DFT results

crystal	symmetry	method	remark	atomic volume [A^3/atom]	experimental value
Ti3Co2Cu	P4/mmm	DFT (PBEsol)	-	13	-
PdFeOTe	No. 129	CHGNet 0.3.0 (machine-learned potential)	doubtful: it relaxed to a cell whose proportions differ from the given one's by over 8%	19	-
In2BiSbO8	Immm	DFT (r2SCAN)	-	13	-
MgNi$_4$Ag$_4$	No. 139	EAM (force field)	-	15	-
In$_3$Ga$_2$Sn$_2$	No. 12	r2SCAN+SOC	-	24	-
CaZrP	No. 129	PET-OMAD-S (machine-learned potential)	-	21	-
Rb$_3$AuI$_2$	No. 139	hybrid DFT (HSE06)	-	50	-
TlInCuCl2Br2	Cmcm	DFT (PBEsol)	-	25	-
TiMnRuAl	No. 216	PET-OMat-S (machine-learned potential)	-	14	-
RbNaPb2Sb2	Cm	DFT (LDA)	-	34	-
CaZn$_2$Bi$_2$	No. 164	r2SCAN+SOC	-	27	-
B1 GaAs	-	DFT (PBEsol)	-	19	GaAs (F-43m): volume = 22.59 Å³/atom (diffraction)
CoIrRu$_{16}$	No. 12	DFT (PBEsol)	-	13	-
Si$_2$C$_3$	No. 8	DFT (r2SCAN)	-	10	-
In$_2$Ga$_4$Te$_3$SSe$_2$	No. 8	rev-vdW-DF2	-	29	-
MgY$_2$Pd$_3$	No. 123	DFT (r2SCAN)	-	20	-
AlGa$_7$Ge$_4$O$_{20}$	No. 3	DFT (r2SCAN)	-	12	-
RbIF	No. 139	DFT (r2SCAN)	-	30	-
NaLiAg$_4$Cl$_6$	No. 65	MS-PBEl	-	22	-
Ac$_2$SeSH$_2$	No. 12	PET-OMat-S+D3(BJ) (machine-learned potential)	-	20	-
La$_3$ScO$_6$	No. 146	DFT (PBEsol)	-	15	-
BiIn2GaS6	P21/m	hybrid DFT (HSE06)	-	24	-
NaBC	P63/mmc	PET-MAD-S 1.6 (machine-learned potential)	-	9	-
Sn$_2$Cd$_2$S$_2$TeSe	No. 25	DFT (r2SCAN)	-	25	-
Y$_3$PSb$_2$	No. 12	hybrid DFT (HSE06)	-	27	-
Ti5Sb3	I4/mcm	r2SCAN+rVV10	-	19	Ti5Sb3 (Pnma): volume = 19.00 Å³/atom (diffraction)
TiNbGe2Si2	C2	MACE-MPA-0 (machine-learned potential)	-	15	-
RhPdZnGa	P4mm	SevenNet-l3i5 (machine-learned potential)	-	14	-
TiMnFePt	F-43m	PET-OMat-S (machine-learned potential)	-	14	-
MgPb$_2$S$_2$Se	No. 164	DFT (PBEsol)	-	24	-
BaIrS$_2$	No. 63	vdW-DF-cx	-	24	-
HfVZrCrN$_4$	No. 25	r2SCAN+rVV10	-	11	-